First-principles data

| formula | symmetry | system | lab value | method | remark | result |
|---|---|---|---|---|---|---|
| triclinic Y2CBrCl | P1, no. 1 | - | - | SG4 | doubtful: it includes the strain energy of another functional's geometry | ΔHf -1.46 eV per atom |
| triclinic HgSnS2 | P-1, no. 2 | (010) surface plane, 10.4 Å thick film | - | DFT-HSE06 | doubtful: it includes the strain energy of another functional's geometry | surface energy 0.30 J/m^2 |
| Cu3Sn | I4/mmm | (100) surface, 3.8 Å film | bulk Cu3Sn (Cmcm): band gap = 0 eV (metallic, no gap) | DFT-PBEsol | - | calculated energy gap 0.00 eV |
| cubic trichromium silicide | Pm-3n, no. 223 | Si-site Nb, on 1 of 8 sublattice sites | - | MS1 | - | energy of substitution 2.86 eV |
| MnCuGa | P-6m2 | - | - | DFT-HSE06 | - | calculated energy gap 0.00 eV |
| NbMo3Se4Te4 | P3m1 | I substituting for Te (site 2 of 4), 25% I | - | DFT (LDA) | doubtful: the average over energy may be far from the value at the Fermi level itself, and can even change the other way | density of states N(E) averaged over approximately EF ± 0.4 eV 0.191 states/eV per atom |
| Sr2InSn | Fm-3m | neutral In-on-Sn antisite, 32-atom cell, from the pure elements | - | N12 | doubtful: it includes the strain energy of another functional's geometry | ΔEf 0.35 eV |
| monoclinic NpSeO5 | P21/m, no. 11 | two-dimensional crystal, 2L | - | MACE-MPA-0+D3(BJ) (machine-learned potential) | - | cleavage energy Ecl 0.50 J/m^2 |
| triclinic Al5Ag4 | P-1, no. 2 | - | - | DFT-r2SCAN | - | mean atomic volume 16.4 Å^3/atom |
| ScSbO4 | I41md | neutral Sc vacancy, 24-atom cell, from the pure elements | - | DFT-PBEsol | - | ΔEf 14.52 eV |
| tetragonal SnNi3 | I4/mmm, no. 139 | - | - | DFT-r2SCAN | - | density of states N(E) averaged over approximately EF ± 0.2 eV 0.613 states/eV per atom; average band velocity magnitude at EF 4.133 10⁵ m/s |
| VSe5 | - | Nb substituting for V in a sheet, 1 in 6 | - | DFT-HSE06 | - | net spin magnetisation per cell 3.928 Bohr magnetons; largest atomic spin magnetic moment 1.419 Bohr magnetons |
| hexagonal Li3Co2Hf3 | P-62m, no. 189 | - | - | DFT-r2SCAN | - | a-axis lattice constant 7.042 Å; cell length c 3.109 Å; density ρ 8.382 g/cm^3; average nearest-neighbor distance 2.587 Å; mean separation ⟨d⟩ between hafnium and its 12 closest neighbors 2.903 Å |
| Ga2SSeTe | Cm | (010) surface, 5.8 Å film | - | DFT-PBEsol | - | calculated minimum vertical band gap 1.500 eV |
| hexagonal lithium iodate | - | - | formation enthalpy = -120.31 kcal/mol (298 K) | DFT-PBEsol | - | ΔHf -1.12 eV per atom |
| Ca6VO8 | Fm-3m | - | - | rev-vdW-DF2+U | doubtful: the average over energy may be far from the value at the Fermi level itself, and can even change the other way | density of states N(E) averaged over approximately EF ± 0.4 eV 0.268 states/eV per atom |